Computed values

| Compound | Space group | Case | Method | Remark | Result | measured |
|---|---|---|---|---|---|---|
| CsBrF$_2$ | No. 58 | at 2 GPa | PET-MAD-S 1.6+D3(BJ) (machine-learned potential) | - | atomic volume 23.8 Å^3/atom | - |
| LaPtBi | No. 216 | on the lattice of ScPtBi | LDA | - | calculated lowest direct bandgap 0.783 eV | - |
| VPt | No. 221 | - | OFR2 | - | atomic volume 14.8 Å^3/atom | VPt (P4/mmm): volume 14.08 Å³/atom (diffraction) |
| CsAg$_2$YCl$_6$ | No. 148 | - | r²SCAN | - | atomic volume 33.5 Å^3/atom | - |
| cubic TiAl$_3$ | - | - | SevenNet-l3i5 (machine-learned potential) | without LO-TO splitting | highest phonon wavenumber at q = 0 (without LO–TO splitting) 308 1/cm | - |
| TiZrAg | No. 107 | - | LDA | - | formation energy per atom -0.09 eV per atom | - |
| BaSrCdAs$_2$ | No. 36 | -2% biaxial strain in the (001) plane | GGA-PBEsol | without LO-TO splitting | highest phonon wavenumber at q = 0 (without LO–TO splitting) 190 1/cm | - |
| La2Pt4ZnAg3 | C222 | - | r2SCAN+SOC | - | atomic volume 20.4 Å^3/atom | - |
| Rb$_4$HCl$_2$Br | No. 10 | - | HSE | - | minimum optical phonon frequency ω$_{min}$ at the Γ point (imaginary modes negative) 36.09 1/cm | - |
| ZnIr$_2$Sn$_2$ | No. 164 | - | GGA-PBEsol | - | atomic volume 17.9 Å^3/atom | - |
| Mn$_3$Ni | No. 221 | - | RPA@r2SCAN | doubtful | formation energy per atom 0.03 eV per atom | - |
| Ni$_2$Ag$_3$ | No. 166 | - | r2SCAN+rVV10 | - | atomic volume 14.4 Å^3/atom | - |
| W3MoS5Se3 | P3m1 | - | TASK | - | calculated lowest direct bandgap 1.266 eV | - |
| Ti3Ge2Si4 | C222 | - | OFR2 | doubtful: it includes the strain energy of another functional's geometry | formation energy per atom -0.45 eV per atom | - |
| SrCaNi$_2$Zn | No. 44 | on the lattice of SrCaPd2Zn | AM05 | - | density of states within about 0.2 eV of the Fermi energy 0.558 states/eV per atom | - |
| Zn$_7$S$_3$Te$_4$ | No. 44 | +4.5% shear strain between [001] and [100] | r²SCAN | without LO-TO splitting | highest phonon wavenumber at q = 0 (without LO–TO splitting) 323 1/cm | - |
| Ag3TaSe2Te2 | Cmm2 | - | HSE | - | CBM effective mass 0.98 m_e | - |
| TiSiCSn | No. 160 | - | MS2 | doubtful: it includes the strain energy of another functional's geometry | formation energy per atom 0.61 eV per atom | - |
| W$_4$SiC$_2$P | No. 187 | on the lattice of Nb4SiC2P | r²SCAN | - | calculated electronic band gap 0.00 eV | - |
| Sc$_2$ZnCdSn$_2$ | No. 38 | - | HSEsol | doubtful: the cell and its end members may not have kept one structure | mixing energy relative to ScZnSn and ScCdSn in the P63/mmc structure 16.89 meV/atom | - |
| MgTe | F-43m | +2% uniaxial strain along [001] | GW (G₀W₀@r2SCAN) | - | calculated lowest direct bandgap 3.962 eV | unstrained MgTe (F-43m): band gap 3.67 eV (2 K) |
| Ca$_3$S$_2$Se | No. 164 | -1.2% biaxial strain in the (10-10) plane | r²SCAN | - | atomic volume 23.8 Å^3/atom | - |
| HfSnS$_2$Se$_2$ | No. 8 | - | HSE06+D3(BJ) | doubtful | calculated electronic band gap 0.59 eV | - |
| Na$_2$YScTe$_4$ | No. 10 | - | PET-MAD-S 1.6+D3(BJ) (machine-learned potential) | - | atomic volume 29.4 Å^3/atom | - |
| EuZn2GaSi | I4mm | - | HSE | - | minimum optical phonon frequency ω$_{min}$ at the Γ point (imaginary modes negative) 88.37 1/cm | - |
| BaBi$_2$S$_4$ | No. 166 | on the lattice of SrBi2S4 | LDA | - | calculated electronic band gap 0.69 eV | - |
| NbAl4 | R-3m | - | optB88-vdW | - | density of states within about 0.2 eV of the Fermi energy 0.537 states/eV per atom | - |
| HfZrTiTeS$_5$ | No. 1 | - | rVV10 | - | minimum optical phonon frequency ω$_{min}$ at the Γ point (imaginary modes negative) 56.87 1/cm | - |
| corundum V$_2$O$_3$ | - | -1% biaxial strain in the (10-10) plane | MGGAC | - | net magnetic moment μ 0.80 μB/atom | - |
| GePb$_2$Te$_3$ | No. 164 | at 2 GPa | GGA-PBEsol | - | calculated electronic band gap 0.40 eV | - |
| Cd$_3$ZnSe$_4$ | No. 38 | - | r2SCAN+SOC | doubtful: it includes the strain energy of another functional's geometry | formation energy per atom -0.77 eV per atom | - |
| tetragonal KN$_3$ | No. 140 | -2% uniaxial strain along [100] | GGA-PBEsol | without LO-TO splitting | highest phonon wavenumber at q = 0 (without LO–TO splitting) 2102 1/cm | unstrained KN3 (I4/mcm): highest zone-centre phonon 2002 cm⁻¹ (infrared) |